Computed values

| compound | space group | case | method | volume [Å³ per atom] | measured |
|---|---|---|---|---|---|
| Nb | No. 229 | -1% strain applied along the [110] axis | EAM (force field) | 18 | unstrained Nb (Im-3m): volume = 18.07 Å³/atom (diffraction) |